{"formula": "D019 Ti3Al", "case": "ε_biax = +1% in the (11-20) plane", "xc": "N12", "volume per atom [Å³/atom]": 16.5, "expt.": "unstrained Ti3Al (P63/mmc): volume 16.72 Å³/atom (300 K, diffraction)"}